Computed values

Q: What does r²SCAN give for Pu2YNa3S6 (space group C2/m)?
A: The Js is 0.41 T.

Task: estimate the r²SCAN result for Al4EuS7 (space group Pmn21).
Answer: Js 0.29 T

Q: What does r²SCAN+U give for V4MnLi3O12 (space group P1)?
A: The Js is 0.29 T.

Q: What does r²SCAN give for Eu4Ge3Si (space group Pmm2)?
A: The Js is 1.61 T and the spin polarization at the Fermi level is 80 %.

Task: estimate the r²SCAN result for BiInTi6 (space group Pm-3).
Answer: Js 0.54 T and spin polarization at the Fermi level -7 %

Task: estimate the r²SCAN result for Pd6CuAu (space group P4/mmm).
Answer: Js 0.082 T and spin polarization at the Fermi level -13 %

Task: estimate the r²SCAN result for Ag2Sc5 (space group Ibam).
Answer: Js 0.067 T and spin polarization at the Fermi level 38 %

Task: estimate the r²SCAN result for MgCu2Tl3F9 (space group P4/mmm).
Answer: Js 0.11 T and spin polarization at the Fermi level -100 %

Task: estimate the r²SCAN result for V2MnNa3Se6 (space group C2/m).
Answer: Js 0.37 T and spin polarization at the Fermi level 100 %

Task: estimate the r²SCAN+rVV10 result for IrGdBr6 (space group C2).
Answer: Js 0.34 T

Q: What does r²SCAN give for MgCuBa2Sb2F14 (space group P-1)?
A: The Js is 0.038 T.

Q: What does r²SCAN+U give for VTiMg30O32 (space group P4/mmm)?
A: The Js is 0.019 T.

Task: estimate the r²SCAN+U+rVV10 result for RhCo2RbCl8 (space group R-3).
Answer: Js 0.25 T

Task: estimate the r²SCAN+U result for CoPaF6 (space group R-3).
Answer: Js 0.36 T

Task: estimate the r²SCAN+rVV10 result for Sc2Y2CBr4Cl (space group C2/m).
Answer: Js 0.020 T and spin polarization at the Fermi level 11 %

Task: estimate the r²SCAN result for ZrNiCuAl (space group P63mc).
Answer: Js 0.034 T and spin polarization at the Fermi level 13 %

Q: What does r²SCAN give for Sc5Sn3 (space group I4/mcm)?
A: The Js is 0.23 T and the spin polarization at the Fermi level is 47 %.

Task: estimate the r²SCAN+rVV10 result for GdRb3As2S8 (space group C2/c).
Answer: Js 0.20 T

Task: estimate the r²SCAN result for IrNi4La2Ge3 (space group P-4m2).
Answer: Js 0.053 T and spin polarization at the Fermi level -17 %

Task: estimate the r²SCAN result for Zn2K3F8 (space group R-3m).
Answer: Js 0.056 T and spin polarization at the Fermi level -100 %

Q: What does r²SCAN give for IrCaO3 (space group P6322)?
A: The Js is 0.085 T and the spin polarization at the Fermi level is -63 %.
As measured, IrCaO3 (Cmcm) has a saturation moment per atom of 0.008 μB (polycrystal, 5 K, SQUID magnetometry).

Q: What does r²SCAN give for Rh3SrC (space group Pm-3m)?
A: The Js is 0.087 T and the spin polarization at the Fermi level is -22 %.

Q: What does r²SCAN give for ZnCu3F7 (space group R3m)?
A: The Js is 0.15 T and the spin polarization at the Fermi level is -100 %.

Task: estimate the r²SCAN+rVV10 result for Y3Sc2Sb3 (space group P63/mcm).
Answer: Js 0.089 T and spin polarization at the Fermi level -1 %